compound, space group, system, experiment, method, average volume per atom [Å³ per atom]
Ti2NbRu4Al, R-3m, -0.8% biaxial strain in the (11-20) plane, -, PBE, 14.6
tetragonal perovskite barium titanium oxide, -, -, volume = 12.86 Å³/atom (diffraction), PET-OMAD-S (machine-learned potential), 12.7
SnGeSi3, R3m, +2% biaxial strain in the (0001) plane, -, PBEsol, 23.9
SnSi2, "P3m1, no. 156", -, -, PBE, 25.3
normal spinel magnesium orthotitanate, "Fd-3m, no. 227", at p = 10 GPa, -, PET-OMAD-S (machine-learned potential), 9.9
ordered Hf0.25Zr0.25Ti0.5Si, "Pm, no. 6", "biaxial ε_∥ = +1%, (010) plane", -, SevenNet-l3i5 (machine-learned potential), 16.4
platinum dialuminide (PtAl2), "I4/mcm, no. 140", -, PtAl2 (Fm-3m): volume = 17.20 Å³/atom (diffraction), PBE, 16.4
LaCN, "C2/m, no. 12", -, -, MACE-MPA-0 (machine-learned potential), 16.8